First-principles data

When orthorhombic Ge<sub>5</sub>Si (010) (Imm2, no. 44) (H-passivated thin film, t = 12.1 Å) is calculated with PBE0@PBE, the theoretical VBM–CBM gap is 2.06 eV.

When the (110) surface of InAlAsSb (P2221) (13.1 Å film) is calculated with HSE06@PBE, the theoretical VBM–CBM gap is 1.31 eV.

When rutile O<sub>2</sub>V (001) (P4<sub>2</sub>/mnm, no. 136) (thickness t = 5.6 Å) is calculated with r²SCAN, the theoretical VBM–CBM gap is 0.00 eV. When bulk O2V (phase not stated) is measured, the band gap is 0.67 eV (semiconducting state, below transition).

When orthorhombic Mg<sub>4</sub>O<sub>5</sub>Zn (001) (Immm, no. 71) (thickness t = 22.6 Å) is calculated with GGA-PBE, the theoretical VBM–CBM gap is 1.83 eV.

When the (110) surface of zinc-blende GaN (F-43m) (9.5 Å film) is calculated with GLLB-SC, the theoretical VBM–CBM gap is 3.24 eV. When bulk GaN (cubic, F-43m) is measured, the band gap is 3.3 eV.

When zinc blende ClCu is calculated with r²SCAN, the theoretical VBM–CBM gap is 1.00 eV. When it is measured, the band gap is 3.3 eV (approximate).

When the (110) surface of θ-Al2O3 (C2/m) (11.4 Å film) is calculated with vdW-DF-cx, the theoretical VBM–CBM gap is 3.18 eV. In experiments on bulk Al2O3 (θ, C2/m), the band gap is 7.4 eV.

When trigonal AlGaN<sub>2</sub> (P3m1, no. 156) is calculated with GGA-PBE, the theoretical VBM–CBM gap is 2.70 eV.

We ran GGA-PBE on tetragonal AlGaN<sub>4</sub>Sc<sub>2</sub> (110) (P4/mmm, no. 123) (thickness t = 4.3 Å) and found that its theoretical VBM–CBM gap is 0.46 eV.

We ran HSE06@PBE on wurtzite OZn (10-10) (thickness t = 11.2 Å) and found that its theoretical VBM–CBM gap is 2.55 eV. In experiments on bulk OZn (P63mc), the band gap is 3.3 eV (298 K).

We ran GGA-PBE on fergusonite LaNbO<sub>4</sub> (010) (thickness t = 5.7 Å) and found that its theoretical VBM–CBM gap is 4.13 eV. In experiments on bulk LaNbO4 (monoclinic fergusonite, C2/c), the band gap is 4.35 eV (powder, UV-vis diffuse reflectance).

We ran PBE+D3(BJ) on a 2D form of monoclinic In<sub>4</sub>SSe<sub>3</sub> (Cm, no. 8) (1L) and found that its theoretical VBM–CBM gap is 1.72 eV.